Simulation summary

Within HISS+SOC, an IrNiY₂(010) slab (space group P2₁/m) (4.1 Å thick) is found to have a computed electronic band gap of 0.00 eV.
a PPdSr(001) slab (space group P2₁3) (6.4 Å thick) was studied in BLYP (remark: doubtful: it includes the strain energy of another functional's geometry), where its specific surface energy equals 0.71 J m⁻².
ordered Zr₃Se₁.₅S₀.₅ (space group Amm2) was studied in DFT-HSE06, where its formation energy equals -1.25 eV/atom.
CsPbI₃ (caesium lead iodide) (space group Cmcm) was studied in DFT-PBEsol, where its Voigt–Reuss–Hill shear modulus equals 6.42 GPa, its E_VRH equals 16.85 GPa, its polycrystalline Poisson's ratio ν (Hill average) equals 0.313, its v_L (polycrystal) equals 2.090 km/s, its transverse wave speed c_T in a polycrystalline solid equals 1.090 km/s and its elastic Debye temperature θ_D equals 102.6 K.
Within r2SCAN+rVV10, an Au₂NiZn₃(110) slab (space group P4/mmm) (8.5 Å thick) is found to have a work function Φ of 4.94 eV.
A sheet of Mo2S3Te (space group Pmc21) (1 layer) was studied in DFT (LDA) (remark: doubtful), where its ionization energy equals 6.00 eV.
Within DFT-PBEsol, IrLaO₆Rh (space group P312) (remark: not the ground state) is found to have a volume per atom of 13.3 Å³/atom.
CaVGe3 (space group P63/mmc) was studied in DFT-HSE06 (remark: doubtful: it includes the strain energy of another functional's geometry), where its formation energy equals -0.37 eV/atom.
The point defect Pt_Si (site 1 of 2) in SiO₂ (silicon(IV) oxide) (space group P1̄) (1/12 substitution) was studied in DFT-r2SCAN, where its substitution energy E_sub equals 10.80 eV.
Within DFT-PBEsol, AuCs₃Ge₄ (space group Pmmn) is found to have a computed electronic band gap of 0.87 eV.
an Ag₄Al(100) slab (space group I4/m) (9.5 Å thick) was studied in DFT-PBEsol, where its specific surface energy equals 1.30 J m⁻².
Within DFT-HSE06, an Al₅Pd₂Zr(100) slab (space group I4/mmm) (10.2 Å thick) is found to have a density of states within about 0.2 eV of the Fermi energy of 0.273 states/eV per atom.
a double perovskite Ca₂FeMoO₆(010) slab (11.0 Å thick) was studied in DFT-PBEsol, where its density of states within about 0.2 eV of the Fermi energy equals 0.238 states/eV per atom, its degree of spin polarisation around E_F equals -90.50 % and its max. atomic spin moment m_s equals 3.414 μ_B.
InTaO4 (space group C2/m) was studied in MACE-MPA-0 (machine-learned potential), where its volume per atom equals 14.8 Å³/atom. Measurements on InTaO4 (P2/c) find a volume of 11.98 Å³/atom (diffraction).
The point defect Bi_Te in InSbTe₂ (space group R3̄m) (with 12.5% bismuth) was studied in DFT-r2SCAN, where its lattice parameter along the a axis equals 4.455 angstrom, its lattice constant c equals 22.18 angstrom, its mean distance between the dopant and its 6 nearest neighbours equals 3.166 angstrom and its atomic volume change ΔΩ/Ω_0 equals -1.008 %.
C₄CrMoTi₂ (space group P1̄) was studied in DFT-r2SCAN, where its lattice parameter along the a axis equals 3.034 angstrom, its lattice parameter b equals 5.232 angstrom and its lattice constant c equals 5.269 angstrom.
Within DFT-HSE06, the (100) surface of ZnSb2 (space group P43212) (8.9 Å film) is found to have an ionization energy of 5.24 eV.
ordered LaSe₀.₂₅S₀.₇₅ (space group Pm3̄m) was studied in DFT (LDA) (remark: doubtful: it includes the strain energy of another functional's geometry), where its E_mix (ref. LaS and LaSe, both Fm3̄m) equals 15.96 meV/atom.
Within PET-MAD-S 1.6 (machine-learned potential), a neutral Ag vacancy (site 1 of 2) in Ag2SnAsSe4 (space group P1) (32-atom cell, from the pure elements) is found to have an E_form of 0.53 eV.
Within DFT-r2SCAN, a Ni₆Ti₇(101̄1) slab (space group R3̄m) (8.2 Å thick) is found to have a density of states within about 0.2 eV of the Fermi energy of 1.323 states/eV per atom.
The neutral point defect Oᵢ in BiBr₆InTl₂ (space group R3) (pure-element reservoirs, 30-atom supercell) was studied in BEEF-vdW (remark: doubtful: it includes the strain energy of another functional's geometry), where its E_form equals -1.30 eV.
CrO₄Pd (space group Cmmm) was studied in r2SCAN+rVV10, where its net magnetization equals 0.33 Bohr magnetons per atom.
Within BEEF-vdW, SrZn2F6 (space group P-31m) is found to have an electron band mass of 0.54 mₑ.
The (010) surface of InGaB2As4 (space group P1) (3.7 Å film) was studied in DFT-r2SCAN, where its ionization energy equals 5.42 eV.
Au₃Pd₇ (space group C2/m) was studied in MACE-MPA-0 (machine-learned potential) (remark: without LO-TO splitting), where its highest phonon wavenumber at q = 0 (without LO–TO splitting) equals 178 cm^-1.
A 2D slab of NiSe (nickel monoselenide) (space group R3̄m) (4L) was studied in r2SCAN+D3(BJ), where its density of states within about 0.2 eV of the Fermi energy equals 0.735 states/eV per atom.
The point defect Al_Ni (6-fold site) in Ni₅Sc (space group P6/mmm) (with 6.67% aluminum) was studied in DFT-PBEsol, where its density of states within about 0.4 eV of the Fermi energy equals 1.049 states/eV per atom, its degree of spin polarisation around E_F equals -6.32 % and its max. atomic spin moment m_s equals 0.105 μ_B.
Within DFT-HSE06, the (311) surface of CaTl3 (space group Pm-3m) (4.3 Å film) is found to have a work function Φ of 3.59 eV.
BiO₆Pb₂Sc (space group P2₁/c) was studied in N12 (remark: doubtful), where its electron band mass equals 0.56 mₑ.
GeNb₃Si₂V₃ (space group P6̄2m) was studied in DFT-PBEsol, where its computed electronic band gap equals 0.00 eV.
A neutral vanadium interstitial in S₈TaVW₂ (space group P3m1) (pure-element reservoirs, 36-atom supercell) was studied in r2SCAN+D3(BJ) (remark: doubtful: the cell's symmetry or starting geometry may have kept it from a lower structure), where its E_form equals 1.62 eV.
Ni₁₃V₂ (space group P1̄) was studied in DFT-r2SCAN, where its formation energy equals -0.08 eV/atom.